compound & symmetry & functional & result & experiment \\
\hline
Fe4Co9 & R-3m & GGA-PBE & formation energy 0.06 eV per atom & - \\
LiFeSi2O6 & P21 & r2SCAN+U & maximum local magnetic moment 3.78 Bohr magnetons; Js 0.00 T; energy by which FM order is favored over the best competing order -83 meV per magnetic atom & - \\
AgTiCl6 & P2_1 & r2SCAN+U & volume 32.9 Å^3/atom & - \\
EuBe3Al2O7 & Cm & r²SCAN & maximum local magnetic moment 6.78 Bohr magnetons & - \\
hafnium oxide (HfO2) & I4/m & r²SCAN & volume 15.8 Å^3/atom & HfO2 (P21/c): volume = 11.53 Å³/atom (diffraction) \\
Tl2Hg3S4 & C2 & r2SCAN+rVV10 & formation energy -0.25 eV per atom & - \\
rubidium manganese bromide (RbMnBr3) & P6_3/mmc & r2SCAN+U & maximum local magnetic moment 4.55 Bohr magnetons; Js 0.00 T; energy by which FM order is favored over the best competing order -22 meV per magnetic atom & ordered moment = 3.6 μB (CsNiCl3 type, for Mn, extrapolated to 0 K, neutron diffraction) \\
Ba2FeMoO6 & I4/mmm & r²SCAN & net magnetization 0.00 Bohr magnetons per atom & Ba2FeMoO6 (Fm-3m): saturation moment per atom = 0.36 μB (powder, SQUID magnetometry) \\
CsCuF6 & R-3m & r²SCAN & volume 17.2 Å^3/atom & - \\
Ti4NiCu & P4/mmm & r²SCAN & modulus of elasticity in shear 59.2 GPa; modulus of elasticity 156 GPa & - \\
Nb2V2O7F5 & P1 & r2SCAN+rVV10 & maximum local magnetic moment 0.61 Bohr magnetons; Js 0.00 T; energy by which FM order is favored over the best competing order -1 meV per magnetic atom & - \\
CdCrCl4 & I4_1md & GGA-PBE & net magnetization 0.67 Bohr magnetons per atom & - \\
NaBa2O(BO3) & C2/c & r²SCAN & volume 15.9 Å^3/atom & - \\
lanthanum copper oxysulfide (LaCuOS) & P4/nmm & r2SCAN+rVV10 & volume 16.6 Å^3/atom & volume = 17.00 Å³/atom (diffraction) \\
CuAuF5 & P-1 & r²SCAN & calculated minimum direct band gap 0.75 eV & - \\
lead metasilicate (PbSiO3) & Pnma & GGA-PBE & volume 16.4 Å^3/atom & PbSiO3 (P2/c): volume = 14.93 Å³/atom (diffraction) \\